Calculated properties

K<sub>2</sub>NaN<sub>9</sub> (C2/m, No. 12) by r2SCAN → hole effective mass (harmonic mean over directions) 2.462 m₀, max. Γ phonon freq. (computed cell) 2158 cm-1, energy relative to the composition-weighted average of KN<sub>3</sub> and NaN<sub>3</sub> in their R-3m forms 5.524 meV per atom
YAg<sub>3</sub>Ge (P4mm, No. 99) by HSE06 → formation energy per atom -0.25 eV/atom
Ir8CoRu (P4/m) by AM05 → volume 13.5 Å^3/atom
Li<sub>3</sub>HF<sub>2</sub> (Immm, No. 71) by HSE06 → theoretical band gap 7.36 eV
Co3Si (Pm-3m), -0.75% biaxial strain in the (111) plane by MGGAC → magnetic moment per atom 1.16 μB per atom
Au<sub>2</sub>Cu<sub>2</sub>SnSb (I4mm, No. 107), under biaxial strain of -1% in the (001) plane by MACE-MPA-0 (machine-learned potential) (remark: without LO-TO splitting) → maximum zone-center phonon frequency (no LO-TO splitting) 154 cm-1
BaZnTiSe4 (P4/nbm) by PBEsol → compression modulus 30 GPa
V<sub>3</sub>Cu<sub>2</sub> (I4/mmm, No. 139), under 3 GPa pressure by r2SCAN+D3(BJ) → volume 12.1 Å^3/atom
ζ′-Au<sub>5</sub>Sn, under 10 GPa pressure by r2SCAN+rVV10 → volume 17.0 Å^3/atom; vs lab value: Au5Sn (R32) at ambient pressure: volume 17.88 Å³/atom (diffraction)
W<sub>2</sub>TaMo<sub>3</sub> (P4mm, No. 99) by HSEsol → volume 15.6 Å^3/atom
zinc blende gallium nitride (F-43m, No. 216) by HSE06 → theoretical band gap 3.00 eV; vs lab value: band gap 3.3 eV (cubic)
LaPdMnGe2 (I-4m2) by r2SCAN → magnetic moment per atom 0.83 μB per atom
InAlTe<sub>2</sub> (C2/m, No. 12) by PET-OMAD-S (machine-learned potential) → volume 35.4 Å^3/atom
SnGe3Si6 (Imm2) by PET-OMAD-S (machine-learned potential) → formation energy per atom 0.04 eV/atom
Ta<sub>5</sub>Mo<sub>2</sub> (I4/mmm, No. 139) by PBEsol → density of states within about 0.2 eV of the Fermi energy 0.989 states/eV per atom, polycrystalline shear modulus in the Voigt-Reuss-Hill approximation 67.21 GPa, Young's modulus (Voigt–Reuss–Hill average) 183.5 GPa, elastic stiffness coefficient c<sub>11</sub> 340.7 GPa, elastic stiffness coefficient c<sub>12</sub> 172.1 GPa, elastic stiffness coefficient c<sub>13</sub> 173.2 GPa
CoNi<sub>3</sub>S<sub>4</sub> (P-43m, No. 215) by BEEF-vdW → magnetic moment per atom 0.19 μB per atom
TiCo<sub>2</sub>In (Fm-3m, No. 225), cell parameters taken from HfCo<sub>2</sub>In by LDA → density of states within about 0.2 eV of the Fermi energy 0.615 states/eV per atom, mean carrier speed at the Fermi energy 2.803 10⁵ m/s, near-E<sub>F</sub> spin polarization 47.27 %, max. atomic spin moment m<sub>s</sub> 0.605 Bohr magnetons
WCu<sub>4</sub> (I4/mmm, No. 139) by PET-MAD-S 1.6 (machine-learned potential) → lowest optical-branch frequency at the BZ center (negative for an imaginary mode) 103.0 cm-1
TeSe5 (C2) by PBEsol → mass density 5.699 g/cm^3, nearest-neighbor distance averaged over all atoms 2.487 Å, lattice parameter a 12.64 Å, b 4.068 Å, lattice parameter c 7.109 Å, lattice angle β of the conventional cell 123.6 degrees
Pb<sub>4</sub>HgSTe<sub>4</sub> (R3m, No. 160) by r2SCAN → volume 31.7 Å^3/atom
TaRuCu (I4mm, No. 107) by PBEsol (remark: without LO-TO splitting) → maximum zone-center phonon frequency (no LO-TO splitting) 238 cm-1
ZrTaAlC (P63mc), on the lattice of TiTaAlC by r2SCAN → nearest-neighbor distance averaged over all atoms 2.311 Å, mean distance between the zirconium site and the 3 closest atoms 2.224 Å
RbLi2F3 (Immm) by AFQMC → energy of cohesion 4.219 eV/atom
RhPt2Zn (Cmmm) by LDA → density of states within about 0.2 eV of the Fermi energy 0.729 states/eV per atom, mean carrier speed at the Fermi energy 5.337 10⁵ m/s, polycrystalline shear modulus in the Voigt-Reuss-Hill approximation 111.0 GPa, Young's modulus (Voigt–Reuss–Hill average) 292.7 GPa, Poisson's ratio (Voigt–Reuss–Hill average) 0.318, longitudinal sound speed in the polycrystalline material 4.983 km s⁻¹
NbCdBr<sub>4</sub> (C2/m, No. 12), cell parameters taken from NbCdI<sub>4</sub> by HSE06+D3(BJ) → density of states within about 0.2 eV of the Fermi energy 0.434 states/eV per atom
WSe3 (Im-3), -3% biaxial strain in the (001) plane, other dimensions held by GFN1-xTB (tight binding) → E<sub>strained</sub> − E<sub>unstrained</sub> 32.88 meV per atom, half-trace of the in-plane stress tensor (compression negative) -9.189 GPa
TaNbSi<sub>3</sub>As (Cm, No. 8) by PBEsol → density of states within about 0.2 eV of the Fermi energy 0.582 states/eV per atom
Sc<sub>2</sub>HfIr<sub>2</sub> (P-3m1, No. 164), +2.25% [11-20] uniaxial strain, lateral dimensions fixed by PET-MAD-S 1.6 (machine-learned potential) → lowest optical-branch frequency at the BZ center (negative for an imaginary mode) 110.0 cm-1
SrMgZn5 (I-4m2) by r2SCAN → ρ(300 K) 20.7 μΩ-cm
AgCuGa2Te3S (Cm) by r2SCAN → volume 26.4 Å^3/atom
cubic perovskite BaMoO3 (Pm-3m), -1% uniaxial strain along [111] by HSE12s+SOC → density of states within about 0.2 eV of the Fermi energy 0.324 states/eV per atom, E<sub>strained</sub> − E<sub>unstrained</sub> 0.756 meV per atom, axial stress under uniaxial loading (tensile positive) -2.115 GPa
Cu<sub>2</sub>ZrBi<sub>2</sub> (P-3m1, No. 164) by PBEsol (remark: without LO-TO splitting) → maximum zone-center phonon frequency (no LO-TO splitting) 207 cm-1